hexagonal C1 F1 K1 O3 Zn1 (space group P6̄m2, no. 187) was studied in PET-OMat-S (machine-learned potential), where its lowest zone-centre optic mode frequency (negative when imaginary) equals -327.9 cm^-1.
Within GGA-PBE, orthorhombic Ba₂SrMn₅ intermetallic (space group Ama2, no. 40) is found to have a largest on-site spin moment of 3.110 Bohr magnetons.
trigonal Nb1 S3 Se1 Sn1 (space group P3m1, no. 156) was studied in PBE+D3(BJ), where its density of states within about 0.2 eV of the Fermi energy equals 0.505 states/eV per atom, its isotropically averaged Drude plasma energy equals 2.490 eV, its intraband plasma energy for polarisation parallel to the basal plane equals 2.854 eV, its bare c-axis plasma frequency ωp,c equals 1.519 eV, its product of resistivity and electron mean free path, averaged over directions equals 25.94 10⁻¹⁶ Ω m² and its in-plane ρ0 × λ (⊥ c) equals 19.75 10⁻¹⁶ Ω m².
Within HSE06@PBE, rhombohedral PbZnSe₂ (lead zinc selenide) (space group R3m, no. 160) is found to have a computed E_gap of 0.97 eV.
tetragonal HfZr₂C₃ (hafnium zirconium carbide) (space group I4/mmm, no. 139) was studied in GGA-PBE, where its D_calc equals 8.523 g/cm³, its mean distance to the closest neighbouring atom equals 2.334 angstrom, its lattice constant a equals 3.316 angstrom, its unit cell dimension c equals 14.07 angstrom and its mean Zr-site bond distance (CN = 6) equals 2.347 angstrom.
In the lab, Mn3GaN (Pm-3m) shows a volume of 11.85 Å³/atom (diffraction). Mn3GaN (space group Pm-3m) (spins alternating (111) planes) was studied in GGA-PBE, where its atomic volume equals 11.0 A^3/atom.
Within DFT-LDA, trigonal Al2 N1 P1 (space group P3m1, no. 156) (under 1.5 GPa) is found to have a volumetric strain of -1.209 %.
Within GGA-PBEsol, monoclinic ordered Mg₀.₇₅Cd₀.₂₅O (space group Cm, no. 8) is found to have an electron effective mass m* of 0.29 mₑ.
Experiment gives MoSe1.5Te0.5 (alloy, P63/mmc) an optical gap of 1.42 eV (1 layer, photoluminescence peak). Within HSE06@PBE, trigonal ordered MoSe₁.₅Te₀.₅ (space group P3m1, no. 156) (biaxial ε∥ = -0.75%, (0001) plane) is found to have a computed E_gap of 1.03 eV.
orthorhombic LaMoP₃ (lanthanum molybdenum phosphide) (space group Ama2, no. 40) (under 1 GPa) was studied in SevenNet-0 (machine-learned potential) (remark: doubtful: it relaxed to a cell whose proportions differ from the given one's by over 8%), where its atomic volume equals 22.6 A^3/atom.
monoclinic I1 Mn1 P1 Zn1 (space group Cm, no. 8) (biaxial ε∥ = +2.25%, (010) plane) was studied in GGA-PBE, where its atomic volume equals 27.3 A^3/atom.
A sheet of germanium diselenide (+1.6% in-plane biaxial strain) was studied in GGA-PBE, where its valence band maximum below the vacuum level equals 5.78 eV.